Computed values

3R-tungsten disulfide
functional: rev-vdW-DF2
cell volume per atom: 18 Å³ per atom
measured: volume = 17.74 Å³/atom (diffraction)

ilmenite-type magnesium metastannate (R3̄, #148)
functional: MACE-MPA-0 (machine-learned potential)
cell volume per atom: 12 Å³ per atom

BaCa4 (I4/m)
functional: PET-OMat-S (machine-learned potential)
cell volume per atom: 46 Å³ per atom

PdNiSi2 (Pmn21)
functional: PET-OMAD-S (machine-learned potential)
cell volume per atom: 13 Å³ per atom

cubic Li₃Au (Fm3̄m, #225)
functional: GGA-PBEsol
cell volume per atom: 15 Å³ per atom
measured: volume = 15.64 Å³/atom (diffraction)

scandium aluminate perovskite
functional: rigid-ion Morse (force field)
cell volume per atom: 9 Å³ per atom
measured: volume = 9.30 Å³/atom (diffraction)

Al2TaNbO8 (Cm)
functional: GGA-PBE
cell volume per atom: 12 Å³ per atom

monoclinic InB₂N₃ (Cm, #8)
functional: GGA-PBE
cell volume per atom: 11 Å³ per atom

CsRb3H4 (Pm-3m)
functional: GGA-PBEsol
cell volume per atom: 27 Å³ per atom

rhombohedral ordered Sn₀.₂₅Ge₀.₇₅ (R3m, #160)
functional: PET-OMat-S (machine-learned potential)
cell volume per atom: 27 Å³ per atom

Ni2Cu5 (R-3m)
functional: GGA-PBE
cell volume per atom: 12 Å³ per atom

Mg3ZnSe4 (Pm-3m)
functional: PBE+D3
cell volume per atom: 20 Å³ per atom